MACE-MPA-0 (machine-learned potential) predicts that monoclinic Pd3RuGe2Si2 in Pm, no. 6 has a heat of formation of -0.49 eV/atom.
r2SCAN meta-GGA gives trigonal GeSiO4 in P312, no. 149 an energy relative to the P63 ordering of -1.270 meV/atom.
PET-OMat-S (machine-learned potential) gives CdSb in Pbca a heat of formation of -0.04 eV/atom. In experiments on it, the formation enthalpy is -0.0746 eV/atom (298 K).
GGA-PBE gives tetragonal ScHfCu2 in P4/mmm, no. 123 (uniaxially strained by +0.5% along [100]) a V/N of 17.2 Å³ per atom.
GGA-PBE predicts that trigonal PtCoAl in P3m1, no. 156 (remark: doubtful) has a c-axis resistivity scaling figure of merit (ρ0λ) of 22.44 10⁻¹⁶ Ω m².
GGA-PBEsol predicts that cubic SrCd3F8 in Pm-3m, no. 221 (P = 8 GPa) has a theoretical Eg (direct) of 3.707 eV.
optB88-vdW gives KLi4NbO5 in P-1 a theoretical bandgap energy of 4.07 eV.
GGA-PBEsol predicts that anatase (TiO2) (+3% (001) biaxial strain) (remark: without LO-TO splitting) has a maximum zone-center phonon frequency (no LO-TO splitting) of 556 cm-1. In the lab, unstrained TiO2 (anatase, I41/amd) shows a highest zone-centre phonon of 639 cm⁻¹ (powder, Raman).
GGA-PBE predicts that orthorhombic Ba2AlVO6 in Pmm2, no. 25 (remark: doubtful: it includes the strain energy of another functional's geometry) has a heat of formation of -2.81 eV/atom.
GGA-PBE gives monoclinic LiFeP2O7 in P21, no. 4 (uniaxially strained by -2% along [001]) (remark: not the ground state; doubtful) a me* of 7.78 m_0.
GGA-PBE gives trigonal WMoN2 in P3m1, no. 156 (-4.5% (0001) biaxial strain) an εzz (z normal to the (0001) plane) of 2.618 %.
GGA-PBEsol gives trigonal CrZnSe2 in P3m1, no. 156 a V/N of 22.8 Å³ per atom.
r2SCAN meta-GGA gives rhombohedral LiPF6 in R-3, no. 148 a theoretical Eg (direct) of 9.174 eV.
PW91 gives LiHfZr2 in Pmm2 (+1.5% uniaxial strain along [001]) a N(E) within ~0.2 eV of EF of 1.224 states/eV per atom and a mean magnitude of the group velocity on the Fermi surface of 2.499 10⁵ m/s.
r2SCAN meta-GGA predicts that ω-Ta has a lowest zone-center optical phonon frequency (negative if imaginary) of -98.93 cm-1.
GGA-PBEsol predicts that rutile RuO2 (+1.2% (001) biaxial strain) has a cell length a of 4.522 Å, a c-axis lattice parameter of 3.065 Å, a density ρ of 7.052 g/cm³, a mean distance to the closest neighbouring atom of 1.949 Å, a smallest first-neighbour distance of ruthenium of 1.949 Å and a longest Ru–neighbour distance in the first coordination sphere of 1.976 Å. In experiments on unstrained RuO2 (tetragonal, P42/mnm), a = 4.51, c = 3.11 Å and the density is 6.97 g/cm³ (relative density).
GGA-PBE gives filled skutterudite LaFe4As12 in Im-3, no. 204 a V/N of 17.3 Å³ per atom.
PBE+D3(BJ) predicts that 3R-NbSe2 in R3m has a theoretical bandgap energy of 0.00 eV. Experiment gives NbSe2 (trigonal prismatic polymorph) a band gap of 0 eV (a metal, no gap).
DFT-LDA gives hexagonal SrHfCu10 in P6/mmm, no. 191 (+1.5% (10-10) biaxial strain) a V/N of 13.7 Å³ per atom.
GGA-PBEsol gives rhombohedral YAlO3 in R32, no. 155 a theoretical bandgap energy of 4.40 eV.
PET-OMat-S (machine-learned potential) predicts that SrCaTi2O6 in P4/mmm (at 5 GPa) has a V/N of 11.7 Å³ per atom.
GGA-PBEsol predicts that a nanosheet of ZrSeTe (uniaxial ΔL/L0 = -2% along the in-plane direction orthogonal to a shortest lattice vector) has a mean distance to the closest neighbouring atom of 2.725 Å, a thickness excluding van der Waals radii of 3.421 Å, a smallest first-neighbour distance of tellurium of 2.884 Å, a longest Te–neighbour distance in the first coordination sphere of 2.901 Å and an in-plane transverse strain of 0.284 %.
PET-OMat-S (machine-learned potential) predicts that tetragonal Ta2Ag in I4/mcm, no. 140 has a heat of formation of 0.48 eV/atom.
GGA-PBE predicts that tetragonal Fe2Pt3Ni3 in P4mm, no. 99 (uniaxially strained by -1% along [001]) has a N(E) within ~0.2 eV of EF of 0.903 states/eV per atom, a spin polarization near the Fermi level of -57.66 % and a maximum local spin moment of 3.030 μ_B.
GGA-PBEsol predicts that orthorhombic MnFe2Ni3 in Pmmm, no. 47 has a longest Ni–neighbour distance in the first coordination sphere of 2.488 Å.
r2SCAN meta-GGA predicts that AgNi2Al in P3m1 (-3.6% biaxial strain in the (10-10) plane) has a theoretical bandgap energy of 0.00 eV.
DFT-LDA predicts that a nanosheet of VSSe (remark: doubtful) has a work function Φ of 5.49 eV.
GGA-PBE predicts that monoclinic Ru2PtIrSi4 in Pm, no. 6 has a heat of formation of -0.66 eV/atom.
r2SCAN meta-GGA gives tetragonal FePt2Pd in P4/mmm, no. 123 (remark: not the ground state) a V/N of 14.6 Å³ per atom.
HSE06@PBE gives rhombohedral LaLuAl2O6 in R32, no. 155 (-1.2% (0001) biaxial strain) a theoretical Eg (direct) of 7.003 eV.
DFT-LDA gives tetragonal Ba2SnO4 in I4/mmm, no. 139 (with the lattice vectors of Ba2PbO4) a theoretical Eg (direct) of 2.170 eV.
GGA-PBE predicts that CoAgGa in P3m1 (spins alternating (10-10) planes) has a density ρ of 8.828 g/cm³ and a mean distance to the closest neighbouring atom of 2.549 Å.